compound & space group & case & theory & remark & result & experiment \\
\hline
AsGa3N4 & P3m1 & - & revPBE & doubtful: the gap is so narrow that the bands may be crossed or inverted & calculated band gap 0.1 eV & - \\
Hf4W3 & Imm2 & - & PET-OMat-S (machine-learned potential) & - & lowest zone-centre optic mode frequency (negative when imaginary) -63.45 1/cm & - \\
Pb2Si3C2Ge3 & R3m & - & PBE & - & theoretical density 6.048 g/cm3; avg. NN distance r_NN 2.211 Å; lattice constant a 3.538 Å; unit cell dimension c 56.28 Å; mean radius of the first coordination shell around the lead site 2.894 Å & - \\
ordered WSe1.5Te0.5 & P3m1 & (0001) biaxial strain, ε = +3% & rev-vdW-DF2 & - & strain energy 23.22 meV/atom; ⟨σ_∥⟩ (tension positive) 5.503 GPa & - \\
Fe4Co3Mn & P4/mmm & - & PBEsol & - & electronic DOS in a window of about ±0.2 eV centered on the Fermi energy 0.914 states/eV per atom; spin polarisation in the vicinity of the Fermi level -7.47 %; maximum spin magnetic moment on a single atom 2.718 Bohr magnetons & - \\
ZrPtSiP & P4/nmm & - & r²SCAN & - & electronic DOS in a window of about ±0.2 eV centered on the Fermi energy 0.412 states/eV per atom & - \\
In2GaSb3 & Imm2 & - & PBE+D3(BJ) & - & E_f -0.1 eV atom⁻¹ & - \\
NbFeSb & F-43m & - & PBEsol & - & bulk elastic modulus 184 GPa & - \\
Sr2TiSnO6 & P4/mmm & - & PBE & - & calculated band gap 1.9 eV & - \\
ordered In0.25Ga0.75N & P-43m & - & PET-OMat-S (machine-learned potential) & - & V/N 13 Å^3/atom & - \\
defect chalcopyrite CdGa2Se4 & I-4 & (001) plane strained biaxially by +4.5%, remaining dimensions unchanged & PET-OMAD-S (machine-learned potential) & - & strain energy 21.51 meV/atom; ⟨σ_∥⟩ (tension positive) 2.777 GPa & - \\
beta-HfNCl & - & (0001) biaxial strain, ε = +1.6% & PBE+D3(BJ) & - & lattice constant a 3.631 Å; unit cell dimension c 27.34 Å; theoretical density 7.275 g/cm3; avg. NN distance r_NN 2.343 Å; shortest bond length from Hf to its first coordination sphere 2.138 Å; longest Hf bond length in the first coordination shell 2.139 Å & unstrained HfNCl (beta (SmSI-type), R-3m): a = 3.58, c = 27.71 Å (hexagonal setting, powder XRD) \\
WReS3Te & P3m1 & - & PBE+D3(BJ) & - & V/N 19 Å^3/atom & - \\
Ga4PAs3 & R3m & +1% biaxial strain in the (0001) plane & PBE & - & strain energy 1.965 meV/atom; ⟨σ_∥⟩ (tension positive) 1.464 GPa & - \\
ScVCl8 & P2 & on the lattice of ScNbCl8 & PBE & doubtful & direction-averaged hole mass m_h (harmonic mean) 2.303 m_e & - \\
rutile CrO2 & P42/mnm & +1% uniaxial strain along [001] & PBEsol & - & electronic DOS in a window of about ±0.2 eV centered on the Fermi energy 0.248 states/eV per atom; spin polarisation in the vicinity of the Fermi level 100 %; maximum spin magnetic moment on a single atom 1.719 Bohr magnetons; strain energy 1.015 meV/atom; uniaxial stress (+ tensile, − compressive) 3.701 GPa & - \\
karrooite (MgTi2O5) & - & (001) plane strained biaxially by +1.5%, remaining dimensions unchanged & rigid-ion Morse (force field) & - & strain energy 6.545 meV/atom; ⟨σ_∥⟩ (tension positive) 5.747 GPa & - \\
NbWS4 & - & sheet, on the lattice of NbWSe4 & PBE & - & electronic DOS in a window of about ±0.2 eV centered on the Fermi energy 0.376 states/eV per atom & - \\
ordered Ge0.75Si0.25 & P-4m2 & - & PET-MAD-S 1.6 (machine-learned potential) & - & C44 51.74 GPa; Poisson's ratio (Hill) 0.252; Vickers hardness predicted by an empirical model 6.342 GPa; longitudinal wave speed c_L in a polycrystal 5.238 km s⁻¹; transverse elastic wave velocity in the polycrystal 3.017 km s⁻¹; θ_D from elastic constants 355.2 K & - \\
WMoCSi & P3m1 & - & PBEsol & - & electronic DOS in a window of about ±0.2 eV centered on the Fermi energy 0.344 states/eV per atom; mean Fermi speed 4.461 10⁵ m/s; Drude plasma energy ħω_p averaged over directions 3.979 eV; ab-plane unscreened plasma frequency 3.532 eV; intraband plasma energy for polarisation parallel to the c axis 4.749 eV; ρ × λ (directional average) 15.49 10⁻¹⁶ Ω m² & - \\
antiferrodistortive SrTiO3 & - & +2% uniaxial deformation along [001], cell otherwise fixed & rigid-ion Morse (force field) & doubtful; without LO-TO splitting & ω_max(Γ) 833 1/cm & unstrained SrTiO3 (cubic perovskite, Pm-3m): highest zone-centre phonon 546 cm⁻¹ (earlier experimental reports) \\
Bi2Te3 & R-3m & (0001) biaxial strain, ε = +0.8% & LDA & - & lowest zone-centre optic mode frequency (negative when imaginary) 43.48 1/cm & - \\
VTe2 & - & 2D slab & PBEsol & - & spin polarisation in the vicinity of the Fermi level -22.32 %; average in-plane Young's modulus of the sheet 49.08 N/m & - \\
face-centered cubic Tl & - & applied [001]–[110] shear of +3% & PBEsol & - & avg. NN distance r_NN 3.373 Å; shortest bond length from Tl to its first coordination sphere 3.373 Å; longest Tl bond length in the first coordination shell 3.445 Å & - \\